First-principles data

| Formula | Space group | Case | experiment | Method | Atomic volume [Å³ per atom] |
|---|---|---|---|---|---|
| Hf1 P4 Pt4 Ti2 | I-42m | - | - | PET-MAD-S 1.6 (machine-learned potential) | 18 |
| Bi1 O6 Sb1 Sr1 | P312 | ε_[11-20] = -1.5%, uniaxial | - | PET-OMat-S (machine-learned potential) | 16 |
| As1 Ga3 In1 P1 Sb2 | Pmm2 | ε_[001] = -3%, uniaxial | - | MS1 | 26 |
| dreyerite (BiVO4) | - | - | volume 14.63 Å³/atom (diffraction) | mBEEF | 14 |
| Hf1 Ni1 Sc1 | P4/nmm | - | - | PBEsol | 19 |
| SiGe | P-6m2 | at 6 GPa | - | PBEsol | 20 |
| As1 N2 Nb4 P1 | P-6m2 | - | - | PBEsol | 13 |
| At2 Cl2 Cs2 Pb1 | I4/mmm | - | - | PBEsol | 44 |